Simulation summary

## molybdenum nickel arsenide MoNiAs (space group P-62m, hexagonal)
DFT (PBEsol) results
E_form: -0.27 eV/atom

## Ba8Sb5Te (space group I-4), neutral N interstitial, 28-atom cell, from the pure elements
SevenNet-0 (machine-learned potential) results
energy of formation: 0.83 eV

## Ba3AgSb2O9 (space group P-3m1, trigonal), neutral point defect Ag_Sb, 45-atom host supercell
DFT (PBEsol) results
remark: doubtful: a missing or small moment may come from starting with too little spin, or none
density of states within about 0.4 eV of the Fermi energy: 0.218 states/eV per atom

## Ca2Zn3Al intermetallic (space group P63/mmc, hexagonal)
HSE06 hybrid DFT results
remark: doubtful: it includes the strain energy of another functional's geometry
E_form: -0.28 eV/atom

## CoSeS(001) slab (space group P213, cubic), 11.1-Å-thick slab
r2SCAN meta-GGA results
γ_surf: 0.41 J/m^2

## Nb2Mo4IrAl intermetallic (space group Pm, monoclinic), neutral point defect V_Al, 32-atom supercell, elemental reference states
PET-OMAD-S (machine-learned potential) results
energy of formation: 3.88 eV

## palladium germanide Pd3Ge4 (space group R-3m, rhombohedral), (11-20) slab, 3.9-Å-thick slab
r2SCAN meta-GGA results
remark: doubtful
density of states within about 0.2 eV of the Fermi energy: 0.460 states/eV per atom

## scandium silver germanide ScAgGe (space group P-6m2, hexagonal), point defect Ga_Ge, substitution level 1/12
HSE12s results
density of states within about 0.4 eV of the Fermi energy: 0.199 states/eV per atom

## NbW3Se5Te3 (space group P3m1, trigonal), point defect P_Se (site 3 of 5), substitution level 1/15
r2SCAN meta-GGA results
density of states within about 0.4 eV of the Fermi energy: 0.353 states/eV per atom

## ordered Si0.5Ge0.125Sn0.375 (space group P3m1, trigonal), neutral point defect V_Si (site 3 of 4), 32-atom supercell, elemental reference states
r2SCAN meta-GGA results
energy of formation: 1.94 eV

## 2H-WS2 (space group P63/mmc), Au substituting for W, 1 in 8
rev-vdW-DF2 results
remark: doubtful
substitutional energy: 6.32 eV

## Ru5Pt7 intermetallic (space group Cm, monoclinic), neutral point defect C_i, 36-atom host supercell
HSE06 hybrid DFT results
density of states within about 0.4 eV of the Fermi energy: 0.716 states/eV per atom

## vanadium molybdenum germanide VMo4Ge3 (space group I4/mcm, tetragonal)
DFT (PBEsol) results
volume: 14.5 Å³/atom

## CdHfBi intermetallic (space group Fmmm, orthorhombic)
r2SCAN meta-GGA results
unit cell dimension c: 14.75 Å
mass per unit volume: 11.16 g cm⁻³
average nearest-neighbor distance: 3.068 Å
average distance between Cd and its 9 nearest neighbours: 3.121 Å

## MnAl2 intermetallic (space group Fddd, orthorhombic), (010) slab, 9.8-Å-thick slab
DFT-LDA results
magnetic moment: 0.55 Bohr magnetons per atom

## CdZn6S7 (space group No. 160), B-on-Zn substitution (site 2 of 6), 1 in 18
HSE06 hybrid DFT results
remark: doubtful: it includes the strain energy of another functional's geometry
substitutional energy: 4.07 eV

## scandium indium gallium nitride ScInGaN3 (space group Cc, monoclinic), neutral point defect V_Sc, 36-atom host supercell
r2SCAN meta-GGA results
mean outward displacement of first-shell atoms from the defect site: 0.239 Å
maximum host-atom displacement: 0.344 Å

## MnFe2Co3 (space group P4/mmm)
MEAM (force field) results
bulk modulus K: 200 GPa

## NbN (space group P-62m), neutral N vacancy, 36-atom cell, N-rich
HSE06 hybrid DFT results
remark: doubtful: it includes the strain energy of another functional's geometry
energy of formation: 3.44 eV

## barium bismuth sulfide Ba4Bi2S (space group I4/mmm, tetragonal)
DFT (PBEsol) results
E_form: -1.19 eV/atom

## cesium aluminum telluride CsAlTe3 (space group P21/c, monoclinic), neutral point defect Ar_i, 40-atom supercell, elemental reference states
DFT (PBEsol) results
energy of formation: 0.50 eV

## Hf3Zr13W2P18 (space group P1), middle pair
PET-OMat-S (machine-learned potential) results
pair interaction energy (negative = attractive): -0.182 eV

## tantalum manganese boride TaMn2B4 (space group Immm, orthorhombic)
PBEsol+DMFT results
largest persistent d-electron local moment in the paramagnet: 1.481 μ_B
highest instantaneous on-site magnetic moment of the d electrons: 2.330 μ_B

## Rb2Na2Cd2TeSe3 (space group Pm, monoclinic)
DFT (PBEsol) results
mass per unit volume: 4.348 g cm⁻³
average nearest-neighbor distance: 2.933 Å
lattice parameter along the a axis: 6.543 Å
lattice parameter b: 6.494 Å
unit cell dimension c: 7.941 Å
cell angle beta (conventional cell): 114.1 °

## RhNiSi2 (space group P4mm), Co substituting for Ni, 12.5% Co
r2SCAN meta-GGA results
density of states within about 0.4 eV of the Fermi energy: 0.419 states/eV per atom

## SrFe2OSe2 (space group Pmmn, orthorhombic)
OFR2 results
remark: not the ground state
largest local spin magnetic moment μ_spin: 3.394 μ_B
lab value: ordered moment 3.5 μB (for Fe, 10 K, neutron powder diffraction)

## In2AlBSb4 (space group Pmm2, orthorhombic), point defect Be_B, substitution level 1/4
mBEEF results
remark: doubtful: it includes the strain energy of another functional's geometry
substitutional energy: -1.55 eV

## pucherite (BiVO4), (010) slab, 17.8-Å-thick slab
MACE-MPA-0 (machine-learned potential) results
γ_surf: 0.24 J/m^2

## K2NiCl4 (space group I4/mmm)
DFT (PBEsol) results
remark: doubtful
E_form: -1.41 eV/atom

## SrMg2O3 (space group Immm), (100) surface, 5.0 Å film
DFT (PBEsol) results
EA: 2.57 eV

## TiMo2NbTe7Se (space group Pm)
mBEEF results
remark: doubtful: it includes the strain energy of another functional's geometry
E_form: -0.41 eV/atom

## hafnium zirconium titanium oxide Hf2ZrTiO8 (space group P-42m, tetragonal), neutral point defect Zr_i, 24-atom supercell, elemental reference states
r2SCAN meta-GGA results
energy of formation: 1.37 eV